- Ag$_2$Au$_3$ (C2/m, No. 12), -1.2% biaxial strain parallel to (001): r²SCAN mean atomic volume 17.3 Å³ per atom
- CsRbCd₂Sb₂ (P4mm): PET-MAD-S 1.6 (machine-learned potential) incompressibility 19 GPa
- Mg4ZnCd3Ga4 (P-43m): PET-OMAD-S (machine-learned potential) v$_L$ (polycrystal) 3.549 km s⁻¹, aggregate shear-wave velocity V$_S$ 1.539 km s⁻¹, Θ$_D$ (elastic) 187.0 K
- Al$_3$AgTi$_2$ (P3m1, No. 156): PET-OMAD-S (machine-learned potential) (remark: without LO-TO splitting) maximum zone-center phonon frequency (no LO-TO splitting) 319 cm-1
- Pd$_4$Ru$_2$Sc$_3$Zr$_3$ (I4/mmm, No. 139), -1.6% biaxial strain parallel to (110): SevenNet-l3i5 (machine-learned potential) (remark: without LO-TO splitting) maximum zone-center phonon frequency (no LO-TO splitting) 236 cm-1
- Co$_3$YB$_2$ (P6/mmm, No. 191), at p = 5 GPa: HSEsol average DOS within approximately ±0.2 eV of the Fermi level 0.297 states/eV per atom
- Sn$_3$Si$_4$C$_3$ (R3m, No. 160): PET-OMat-S (machine-learned potential) lowest ω$_{opt}$(Γ) (< 0 if imaginary) 52.78 cm-1
- BaCF (C2/m, No. 12), under biaxial strain of +2.4% in the (001) plane, other dimensions fixed: PBEsol (remark: without LO-TO splitting) maximum zone-center phonon frequency (no LO-TO splitting) 1855 cm-1
- SrRhSi3 (I4mm): r²SCAN basal-plane ρ$_e$-ph at 300 K 31.14 μΩ-cm, ρ$_{ph}$(300 K) along c 26.75 μΩ-cm, total EPC strength λ 0.542, electron mean free path at 300 K 6.552 nm
- Hf2GeS4Se2 (Cm): SevenNet-0+D3(BJ) (machine-learned potential) mean atomic volume 22.0 Å³ per atom
- CoIrMoW (Pmmm, No. 47): r2SCAN+SOC average DOS within approximately ±0.2 eV of the Fermi level 0.516 states/eV per atom, mean carrier speed at the Fermi energy 6.060 10⁵ m/s
- Ti2NiAg (P4/mmm): rSCAN mean atomic volume 14.9 Å³ per atom
- Mn6SiGe2 (P-62m): MACE-MPA-0 (machine-learned potential) (remark: doubtful: it relaxed to a cell whose proportions differ from the given one's by over 8%) E$_{form}$ -0.20 eV atom⁻¹
- Rb$_2$CsI$_3$ (P$\bar{3}$m1, No. 164): PET-MAD-S 1.6 (machine-learned potential) elastic tensor component C$_{44}$ 9.20 GPa, ν (Hill average) 0.245, v$_L$ (polycrystal) 2.202 km s⁻¹, aggregate shear-wave velocity V$_S$ 1.279 km s⁻¹, Θ$_D$ (elastic) 112.4 K
- Hg$_2$CdMgTe$_4$ (Pm, No. 6): r²SCAN harmonic mean of the directional hole effective masses 0.184 m₀
- chalcopyrite GaCuS$_2$ (I$\bar{4}$2d, No. 122), -1% uniaxial strain parallel to [110]: HSE06 (remark: without LO-TO splitting) maximum zone-center phonon frequency (no LO-TO splitting) 367 cm-1; vs experimental value: unstrained GaCuS2 (chalcopyrite, I-42d): highest zone-centre phonon = 372 cm⁻¹ (Raman spectroscopy)
- Cd$_2$Zn$_2$SSe$_2$Te (Amm2, No. 38): Stillinger-Weber (force field) incompressibility 64 GPa
- Ga$_2$Ag$_3$Ca (Cmmm, No. 65), +2% biaxial strain parallel to (001): HSE06 lowest ω$_{opt}$(Γ) (< 0 if imaginary) 49.75 cm-1
- Cu$_2$InYO$_4$ (P$\bar{6}$m2, No. 187), (2+2) SL: PBEsol Θ$_D$ (elastic) 338.4 K
- V10AgAu (C2/m): HSE06 mean atomic volume 13.7 Å³ per atom
- Mn$_3$Ir$_3$CrV (P$\bar{6}$m2, No. 187), -1% uniaxial strain parallel to [11$\bar{2}$0]: HISS (remark: doubtful: the cells may differ in a second way, such as a distortion that only some of them made, so their differences needn't come from the stated change) average DOS within approximately ±0.2 eV of the Fermi level 0.378 states/eV per atom, E(ε) − E(0) -6.183 meV atom⁻¹, stress along the uniaxial loading direction (positive for tension) 0.089 GPa
- cubic CdF$_2$: r²SCAN mean atomic volume 13.1 Å³ per atom; vs experimental value: volume = 13.03 Å³/atom (diffraction)
- YLiSe$_2$ (I4$_1$/amd, No. 141): r2SCAN+D3(BJ)-ATM mean atomic volume 23.0 Å³ per atom
- Rh$_3$As$_2$ (P$\bar{3}$m1, No. 164): HSE06 E$_{form}$ -0.51 eV atom⁻¹